r²SCAN gives LaY2In3Se6 (C2/m) (C2/m order with 56% unlike pairs) a mean atomic volume of 29.9 Å³ per atom.
PBEsol predicts that CaZnOTe (P63mc) has an elastic stiffness c13 of 29.52 GPa, an elastic stiffness c33 of 77.45 GPa, an elastic stiffness c44 of 21.43 GPa, a Poisson's ratio (Hill) of 0.292, a longitudinal wave velocity of the polycrystalline aggregate of 4.277 km s⁻¹ and a transverse sound velocity v_t of the polycrystalline aggregate of 2.318 km s⁻¹.
HSE06+D3(BJ) gives orthorhombic NbMoWReSe8 (Pmm2, #25) ((010) in-plane biaxial strain of +1.5%) a mean atomic volume of 19.3 Å³ per atom.
r2SCAN+rVV10 gives NiO2 (P42/mnm) (remark: doubtful) an average DOS within approximately ±0.2 eV of the Fermi level of 0.704 states/eV per atom.
B3PW91 predicts that P2-NaCoO2 (under +3% shear between [1-100] and [0001]) has a computed energy band gap of 4.04 eV.
vdW-DF2 gives monoclinic HfZrS3Se (Pm, #6) (remark: without LO-TO splitting) a highest-frequency Γ mode without LO–TO splitting of 296 cm⁻¹.
PBEsol gives orthorhombic Al3In3P2N3Sb (Pmm2, #25) a mean atomic volume of 18.2 Å³ per atom.
LDA+U predicts that monoclinic Cu2VSeO3 (Cm, #8) has a maximum local spin moment of 0.277 μB.
LDA gives trigonal Mg4ZnHgAs4 (P3m1, #156) (-4.5% [0001] uniaxial strain, lateral dimensions fixed) a median energy of optical transitions of 3.067 eV, an energy difference ΔE with respect to the unstrained lattice of 14.99 meV per atom and a uniaxial normal stress (compression negative) of -5.455 GPa.
r2SCAN+D3(BJ) predicts that ScBi3Sb2Te9 (P3m1) has a mean atomic volume of 33.4 Å³ per atom.
HSE06 gives UPd2Si2 (I4/mmm) an average DOS within approximately ±0.4 eV of the Fermi level of 0.594 states/eV per atom and a maximum local spin moment of 2.404 μB. Experimentally, it has an ordered moment of 1.96 μB (powder, for U, 4.2 K, neutron diffraction).
PBEsol gives tetragonal FeCo4In5 (P4/mmm, #123) a R(589 nm) of 41.12 %, an index of refraction n for 589 nm light of 2.200, an imaginary part of the refractive index at 589 nm of 2.169, an index of refraction n for 193 nm light of 1.254 and an imaginary part of the refractive index at 193 nm of 2.829.
r²SCAN predicts that Ru2CoNi2Al3 (R3m) (remark: without LO-TO splitting) has a highest-frequency Γ mode without LO–TO splitting of 350 cm⁻¹.
PET-OMat-S (machine-learned potential) predicts that SrAg2SnS3Se (P1) (+1.5% uniaxial strain along [010]) has a mean atomic volume of 25.8 Å³ per atom.
SCAN gives trigonal InGaP2 (P3m1, #156) a mean atomic volume of 22.8 Å³ per atom.
revTPSS predicts that Sn3NbN (Pm-3m) has a mean atomic volume of 18.9 Å³ per atom.
PBEsol predicts that rhombohedral SnSi5 (R32, #155) has an E_f of 0.08 eV per atom.
HSE06 predicts that tetragonal PuSe2 (P4/nmm, #129) ((001) in-plane biaxial strain of +0.5%) has a computed energy band gap of 0.00 eV.
HISS+SOC gives C12H12Te4 (C2/m) (at 4.5 GPa) a computed energy band gap of 0.68 eV.
PBEsol gives monoclinic CaCoGe (C2/m, #12) (at 6 GPa) a transverse sound velocity v_t of the polycrystalline aggregate of 2.707 km s⁻¹ and a Debye temperature Θ_D from the average sound velocity of 346.4 K.
r2SCAN-L predicts that orthorhombic Sn4SSeTe2 (Cmmm, #65) (in the unit cell of Ge4SSeTe2) has a computed energy band gap of 0.00 eV.
LDA+SOC predicts that tetragonal TaPd (P4/nmm, #129) has an average DOS within approximately ±0.2 eV of the Fermi level of 0.602 states/eV per atom and a Fermi velocity averaged over the Fermi surface of 4.190 10⁵ m/s.
HSE06 gives tetragonal Mn2SiSe4 (I-42m, #121) (remark: doubtful: it includes the strain energy of another functional's geometry) an E_f of -0.78 eV per atom.
PET-OMat-S (machine-learned potential) predicts that Hf2Ir3Ni4 (C2/m) has a min. optical phonon freq. at Γ (imag. as negative) of -74.30 cm⁻¹.
LDA predicts that CrRh4CuAl2 (P4/mmm) has a total magnetic moment per atom of 0.26 Bohr magnetons per atom.
WC predicts that cubic Hf2Pt6B (Fm-3m, #225) has a computed energy band gap of 0.00 eV.
PBEsol gives tetragonal Co2AgAl (P4/mmm, #123) a min. optical phonon freq. at Γ (imag. as negative) of 86.74 cm⁻¹.
HSE06 gives orthorhombic PbS (Cmcm, #63) a median energy of optical transitions of 3.857 eV.
PBEsol predicts that Mn2PtAl3 (Pmmm) (spins parallel) has a cell parameter along the c axis of 8.660 Å, a mass density of 8.308 g/cm3 and an average distance from each atom to its closest neighbor of 2.538 Å.
SevenNet-l3i5 (machine-learned potential) gives HfTiZr2Co2Si6 (Cm) (remark: doubtful: it relaxed to a cell whose proportions differ from the given one's by over 8%) a mean atomic volume of 15.9 Å³ per atom.
PBEsol gives Ru5Ni2Si2Ge2 (P3m1) (on the lattice of Co5Ni2Si2Ge2) an average DOS within approximately ±0.4 eV of the Fermi level of 0.646 states/eV per atom.
HSE06 gives wurtzite-stannite Cu2HgGeS4 (at 4 GPa) a mean atomic volume of 19.2 Å³ per atom. Experiment gives Cu2HgGeS4 (I-42m) at ambient pressure a volume of 19.84 Å³/atom (diffraction).